Computed values

LiAgSO4 in I-4 by vdW-DF -> ΔH_f -1.3 eV atom⁻¹
Ba4Pt in Pm-3m by HISS -> cell volume per atom 53 A^3/atom
SbP in C2/m, external pressure of 0.5 GPa by mBEEF -> cell volume per atom 27 A^3/atom
SiP in P63mc by r²SCAN+rVV10 (remark: doubtful: it includes the strain energy of another functional's geometry) -> relative total energy (Cmc21 phase taken as zero) 234.3 meV per atom
NdScSb in I4/mmm by DFT (PBEsol) -> lattice constant a 4.385 Å, lattice parameter c 16.65 Å, mass density 6.450 g cm⁻³, avg. NN distance r_NN 3.085 Å
RbMgCuTe2 in I-4m2, +3% axial strain in the [110] direction by DD-RSH-CAM -> theoretical energy band gap 3.1 eV
C8H5NiS5 in P21, external pressure of 6 GPa by rVV10 -> cell volume per atom 11 A^3/atom [measured: C8H5NiS5 (P21) at ambient pressure: volume 14.36 Å³/atom (293 K, diffraction)]
CoW3 in Fm-3m by PET-OMat-S (machine-learned potential) (remark: without LO-TO splitting) -> highest optical phonon frequency at Γ 191 cm-1